DFT results

[HSE06+D3] CS2 (space group Cmce): average electron effective mass = 1.39 m₀
[DFT (PBEsol)] cadmium zinc sulfide Cd3ZnS4 (space group #215): average electron effective mass = 0.13 m₀
[HSE06+D3] C6H6Cl2N2O (space group #2) (remark: doubtful): average electron effective mass = 3.76 m₀
[r2SCAN meta-GGA] calcium zinc telluride Ca4ZnTe5 (space group #166): average electron effective mass = 0.49 m₀
[HSE06 hybrid DFT] bismuth trisulfide (Bi2S3) (space group #159), (0001)-plane biaxial strain: +0.8%: average electron effective mass = 0.26 m₀; vs experiment: Bi2S3 (Pnma): electron mass = 0.76 m_e (polycrystal, 3.4e+19 carriers per cm³, 295 K)
[HSE06+D3(BJ)] C4H12Br6O4Ta2 (space group #2), at 0.5 GPa (remark: doubtful): average electron effective mass = 7.12 m₀
[r2SCAN meta-GGA] Sb4N6Se (space group Pnnm): average electron effective mass = 0.29 m₀
[r2SCAN meta-GGA] cesium calcium bismuth oxide CsCa2BiO5 (space group #71): average electron effective mass = 0.57 m₀